First-principles data

Formula	Symmetry	System	Theory	Remark	Result	measured
tetragonal CaMnBi2	P4/nmm	-3% biaxial strain in the (110) plane	r²SCAN	-	density of states N(E) averaged over approximately E_F ± 0.2 eV 0.186 states/eV per atom; largest single-site spin moment (m_max) 3.884 μ_B	unstrained CaMnBi2 (P4/nmm): ordered moment 3.68 μB (single crystal, for Mn, 50 K, single-crystal neutron diffraction)
TiNbRu2	P4/mmm	-1% biaxial strain in the (001) plane	GGA-PBEsol	-	density of states N(E) averaged over approximately E_F ± 0.2 eV 0.892 states/eV per atom; avg. Fermi velocity v_F 3.523 10⁵ m/s; strain-induced change in total energy 1.870 meV/atom; average in-plane stress (σ_xx + σ_yy)/2 (tensile > 0) -1.825 GPa	-
Ge3C	P3m1	+2.4% biaxial strain in the (10-10) plane, other dimensions held	GGA-PBEsol	-	density of states N(E) averaged over approximately E_F ± 0.2 eV 0.158 states/eV per atom; strain-induced change in total energy 13.85 meV/atom; average in-plane stress (σ_xx + σ_yy)/2 (tensile > 0) 5.237 GPa	-
B2 CoFe	Pm-3m	-	MS2	-	density of states N(E) averaged over approximately E_F ± 0.2 eV 0.467 states/eV per atom; avg. Fermi velocity v_F 4.936 10⁵ m/s; spin polarization around the Fermi energy -35.12 %; largest single-site spin moment (m_max) 2.974 μ_B	ordered moment 2.9 μB (for Fe)
δ-WN	P-6m2	-1.6% uniaxial strain along [1-100]	LDA	-	density of states N(E) averaged over approximately E_F ± 0.2 eV 0.481 states/eV per atom; avg. Fermi velocity v_F 7.420 10⁵ m/s; strain-induced change in total energy 4.688 meV/atom; stress along the uniaxial loading direction (positive for tension) -9.506 GPa	-
hexagonal GaBC	P-6m2	-	AM05	-	density of states N(E) averaged over approximately E_F ± 0.2 eV 0.269 states/eV per atom; avg. Fermi velocity v_F 7.541 10⁵ m/s	-
TaVSe5	I4mm	at 6 GPa	LDA	-	density of states N(E) averaged over approximately E_F ± 0.2 eV 0.611 states/eV per atom	-
tetragonal tungsten disilicide	I4/mmm	-0.5% biaxial strain in the (100) plane	GGA-PBEsol	-	density of states N(E) averaged over approximately E_F ± 0.2 eV 0.082 states/eV per atom; strain-induced change in total energy 1.256 meV/atom; average in-plane stress (σ_xx + σ_yy)/2 (tensile > 0) -2.772 GPa	-
γ′-TiCo3	-	-	GGA-PBE	-	density of states N(E) averaged over approximately E_F ± 0.2 eV 1.125 states/eV per atom; avg. Fermi velocity v_F 2.379 10⁵ m/s; spin polarization around the Fermi energy -74.88 %; largest single-site spin moment (m_max) 1.104 μ_B	-
tetragonal HfTaC2	P4/mmm	-	GGA-PBE	-	density of states N(E) averaged over approximately E_F ± 0.2 eV 0.265 states/eV per atom; avg. Fermi velocity v_F 8.081 10⁵ m/s	-
orthorhombic Pb2FeNbO6	Pmm2	on the lattice of Ba2FeNbO6	WC	-	density of states N(E) averaged over approximately E_F ± 0.2 eV 0.205 states/eV per atom; spin polarization around the Fermi energy -57.31 %; largest single-site spin moment (m_max) 3.522 μ_B	unstrained PbFe0.5Nb0.5O3 (alloy, rhombohedral perovskite, R3): ordered moment 0.8 μB (polycrystal, for Fe, 77 K, neutron diffraction)
cubic ordered Ba0.25Ca0.75	Fm-3m	-	r²SCAN	doubtful	density of states N(E) averaged over approximately E_F ± 0.2 eV 1.412 states/eV per atom; avg. Fermi velocity v_F 2.419 10⁵ m/s	-